Computed values

1. (101)-oriented Rh3Ni4 surface [I4/mmm, No. 139], 7.8 Å thick: DFT-LDA net magnetic moment 0.5 μB per atom
2. (100)-oriented Mg2Cd3Te5 surface [I-4m2, No. 119], 4.6 Å thick: HSE06 hybrid DFT theoretical smallest direct gap 3.005 eV [observed: Cd0.6Mg0.4Te (alloy, F-43m): band gap 2.35 eV (film, 5 K)]
3. (001)-oriented FePt2 surface [I4_1/amd, No. 141], 17.2 Å thick: HISS theoretical band gap 0.0 eV
4. Pt5S5Se3Te2 [P3m1, No. 156], Bi atom occupying a Se lattice site (Bi_Se) (site 1 of 3), 1/9 substitution: optB88-vdW (remark: doubtful: it includes the strain energy of another functional's geometry) substitution energy 0.5 eV